When Li5EuPbSn (P4/mmm) is calculated with DFT-r2SCAN, the D_calc is 5.15 g/cm3, the decomposition energy (negative if stable) is 2 meV/atom, the cohesive energy (E_coh) is 2.49 eV/atom and the DOS(E_F) is 0.39 per eV per atom.
In the lab, Cs3As7 (Pbca) shows a volume of 36.98 Å³/atom (diffraction). When Cs3As7 (P2_1/m) is calculated with DFT-PBEsol, the atomic volume is 37.8 Å³ per atom.
When Li11Sr2Ga6 (R-3m) is calculated with DFT-r2SCAN, the largest atom-resolved magnetic moment is 0.11 μ_B, the saturation magnetic polarisation J_s is 0.05 T and the abs(P(E_F)) is 31 %.
When SrMgTiO4 (P2/c) is calculated with DFT-r2SCAN, the atomic volume is 13.1 Å³ per atom.